DFT results

MS-PBEl predicts that β-MoGe2 in I4/mmm (-1.2% uniaxial strain along [100]) has a mean atomic volume of 15 Å^3/atom. Experiment gives unstrained MoGe2 (Pnma) a volume of 15.65 Å³/atom (diffraction). vdW-DF-cx gives Ti2N in Pnnm (on the lattice of Zr2N) a computed band-gap energy of 0.0 eV. r²SCAN gives ZrGa2 in #191 (under +1.5% shear between [0001] and [11-20]) (remark: doubtful) an average Fermi velocity of 4.808 10⁵ m/s. r²SCAN gives PdAuZn10 in C2/m (remark: without LO-TO splitting) a maximum zone-center phonon frequency (no LO-TO splitting) of 207 cm^-1. GGA-PBEsol gives NaIrS2 in #166 (remark: doubtful) an average high-frequency dielectric constant of 10.08 and a n_∞ (orientational average) of 3.175. HSE gives YPb2SbO6 in #12 (under +1.5% shear between [001] and [010]) a mean nearest-neighbor separation of 2.122 Å, a shortest bond length from O to its first coordination sphere of 1.970 Å and a longest center-to-vertex distance in the O coordination polyhedron of 2.264 Å. HSE gives L12 trinickel aluminide (-0.8% biaxial strain parallel to (001)) an electronic density of states near the Fermi level (within about 0.2 eV) of 0.216 states/eV per atom, an electron spin polarization in an energy window around E_F of 18.04 %, a largest local magnetic moment (spin contribution) of 0.525 μB, a strain energy per atom of 0.905 meV/atom and a mean in-plane stress (negative in compression) of -1.729 GPa. Experiment gives unstrained Ni3Al (cubic Cu3Au type (L1_2), Pm-3m) an ordered moment of 0.075 μB (for Ni, magnetisation). HISS gives B19 MoRh in #51 a mean atomic volume of 14 Å^3/atom. HSE predicts that GaVO4 in C2/m has an average bond length from Ga to its 6 closest atoms of 1.976 Å. BEEF-vdW predicts that La2IrTe in #166 has a mean atomic volume of 31 Å^3/atom. MACE-MPA-0 (machine-learned potential) predicts that copper aluminium ditelluride in #166 has a formation enthalpy of -0.2 eV per atom. HSE06+D3(BJ) predicts that Bi2Te5 in C2/m has a computed band-gap energy of 0.7 eV. mTASK predicts that Be2ZnHgSe4 in I-4 has a conduction-band effective mass of 0.26 mₑ. GGA-PBEsol predicts that K2ScSbTe3S in Pm has a static k value of 22. MACE-MPA-0 (machine-learned potential) predicts that Hf2N2Se in #71 has a G_VRH of 51.71 GPa, a VRH Young's modulus of 133.2 GPa, a VRH Poisson's ratio of 0.288, a polycrystalline longitudinal elastic wave velocity v_l of 4.452 km s⁻¹, a shear sound speed (polycrystalline) of 2.431 km s⁻¹ and a Debye temperature Θ_D from the average sound velocity of 310.3 K. DFT-LDA gives CaLaPdAu in #216 an electronic density of states near the Fermi level (within about 0.2 eV) of 0.590 states/eV per atom and an average Fermi velocity of 5.816 10⁵ m/s. r²SCAN predicts that indium orthovanadate in #63 (under +2.25% shear between [010] and [001]) has a strain energy per atom of 1.049 meV/atom and a shearing stress (τ) of 1.101 GPa. GGA-PBEsol predicts that Ta2Hf2MoP5 in P-6m2 has a mean atomic volume of 16 Å^3/atom. SevenNet-0 (machine-learned potential) predicts that TaWIr10 in #12 has a softest optical mode frequency at q = 0 (negative if unstable) of 44.53 cm^-1. r2SCAN+rVV10 predicts that Cu3In in #139 has a formation enthalpy of 0.0 eV per atom. r²SCAN gives BaSrMg4Au2Ag2 in Amm2 a ρ of 6.176 g/cm³, a mean nearest-neighbor separation of 2.922 Å, a lattice parameter along the a axis of 6.292 Å, a b-axis length of 6.339 Å, a c-axis length of 12.56 Å and an average bond length from Ba to its 16 closest atoms of 3.665 Å. DSH gives Sr2TaNbO7 in #8 a computed band-gap energy of 7.8 eV. GGA-PBEsol predicts that IrAgCu3 in #8 (remark: doubtful: it relaxed to a cell whose proportions differ from the given one's by over 8%) has an electronic density of states near the Fermi level (within about 0.2 eV) of 0.517 states/eV per atom, a G_VRH of 71.55 GPa, a VRH Young's modulus of 190.6 GPa, an elastic stiffness coefficient c11 of 338.9 GPa, an elastic stiffness coefficient c12 of 144.3 GPa and an elastic stiffness coefficient c13 of 112.6 GPa. r²SCAN gives Sn2Ge2SSe3 in Pm (+3% biaxial strain in the (001) plane, other dimensions held) a computed band-gap energy of 1.3 eV. DFT-LDA predicts that Al3PAs2 in #156 has a formation enthalpy of -0.5 eV per atom. vdW-DF-C09 gives MgCdInBi in #47 (uniaxial [001] strain of -0.8%) (remark: doubtful: the differences between the cells may be largely numerical noise or rounding; without LO-TO splitting) a maximum zone-center phonon frequency (no LO-TO splitting) of 193 cm^-1. SevenNet-0 (machine-learned potential) gives AgNaSn2F6 in #146 a formation enthalpy of -2.1 eV per atom. r²SCAN predicts that PbTiO3 in P21/m has a mean atomic volume of 15 Å^3/atom. Experiment gives PbTiO3 (P4mm) a volume of 12.68 Å³/atom (298 K, diffraction). GGA-PBEsol gives iron monoaluminide in #74 (+3% biaxial strain parallel to (001), zero out-of-plane strain) a softest optical mode frequency at q = 0 (negative if unstable) of 154.3 cm^-1. r2SCAN+SOC predicts that oxygen in #136 (pressurized to 4.5 GPa) has a largest local magnetic moment (spin contribution) of 0.831 μB and a largest magnitude of the atomic orbital moment μ_L of 0.001 μB. GGA-PBEsol predicts that Pd3Pt5 in #38 has an electronic density of states near the Fermi level (within about 0.4 eV) of 1.674 states/eV per atom, a G_VRH of 60.07 GPa, a VRH Young's modulus of 167.0 GPa, a maximum phonon frequency at Γ (simulation cell) of 221.5 cm^-1, a VRH Poisson's ratio of 0.390 and a polycrystalline longitudinal elastic wave velocity v_l of 4.299 km s⁻¹. HSE predicts that Y4AsSb3 in Cmmm has a formation enthalpy of -1.5 eV per atom.